DFT results

| Crystal | Symmetry | Case | experiment | Theory | Remark | Result |
|---|---|---|---|---|---|---|
| alpha-Y₂NCl₃ | - | - | - | DFT-r2SCAN | - | ΔHf -2.47 eV per atom |
| Ca2PdIn | P4/mmm | neutral H interstitial, 32-atom cell | - | r²SCAN+SOC | - | average DOS within approximately ±0.4 eV of the Fermi level 0.481 states/eV per atom |
| orthorhombic Pt₃AgCu₂Al₂ | #47 | Al_Cu (q = 0) center, 32-atom supercell, referenced to the pure elements | - | DFT-PBEsol | - | defect formation energy -0.88 eV |
| monoclinic Fe₄Pt₃Pd₂(100) surface | #12 | 8.0 Å thick | - | r²SCAN+rVV10 | - | average DOS within approximately ±0.2 eV of the Fermi level 0.704 states/eV per atom; maximum atom-resolved spin moment 3.515 μ_B |
| Yb2GdIn3 | P-3m1 | - | - | AM05+U | doubtful: it includes the strain energy of another functional's geometry | excess enthalpy over a mechanical mixture of Pm3̄m YbIn and Pm3̄m GdIn 3.317 meV/atom |
| cubic Y₄O | #221 | Lu_Y center (12-fold site), 1 out of 32 | - | SG4 | doubtful: it includes the strain energy of another functional's geometry | energy of substitution -0.05 eV |
| rhombohedral Hf₆Zn₅CoN₂ | #166 | widely separated impurity pair | - | r²SCAN+SOC | - | average DOS within approximately ±0.4 eV of the Fermi level 0.498 states/eV per atom |
| tetragonal SnCd₂HgSe₄ | #82 | - | - | DFT-r2SCAN | - | ΔHf -0.44 eV per atom |
| tetragonal PdPt₂Al | #123 | - | - | MACE-MPA-0 (machine-learned potential) | - | G_Hill 75.27 GPa; Young's modulus (Voigt–Reuss–Hill average) 200.4 GPa; excess enthalpy over a mechanical mixture of Pm3̄m Pt₃Al and Pm3̄m Pd₃Al -7.126 meV/atom; isotropic Poisson ratio (VRH) 0.331; longitudinal sound velocity vl (polycrystalline) 4.545 km/s; shear sound speed (polycrystalline) 2.284 km/s |
| tetragonal ZrAu₂(100) surface | #139 | 8.9 Å thick | - | DFT (LDA) | doubtful: it includes the strain energy of another functional's geometry | surface formation energy 2.08 J/m² |
| WP | P-6m2 | - | WP (Pnma): volume 14.39 Å³/atom (diffraction) | DFT-r2SCAN | - | volume per atom 14.5 A^3/atom |
| tetragonal Ti₂Ga₅ | #127 | Ga_Ti (q = 0) center, 42 atoms per supercell | - | DFT-HSE06 | - | average DOS within approximately ±0.4 eV of the Fermi level 0.382 states/eV per atom |
| AlB2-type CrB₂(101̄1) surface | - | 3.9 Å thick | - | BLYP+SOC | doubtful: it includes the strain energy of another functional's geometry | surface formation energy 0.94 J/m² |
| orthorhombic ordered Mg₀.₅Hg₀.₅S(010) surface | #26 | 14.0 Å thick | - | PBEsol+D3 | - | valence band maximum below the vacuum level 6.31 eV |
| La3Zn2 | I4/mmm | - | - | DFT-HSE06 | doubtful: it includes the strain energy of another functional's geometry | ΔHf -0.28 eV per atom |
| tetragonal Au₂In₃Sb | #115 | Zn_Au center, 1 out of 8 | - | DFT-HSE06 | - | energy of substitution 0.75 eV |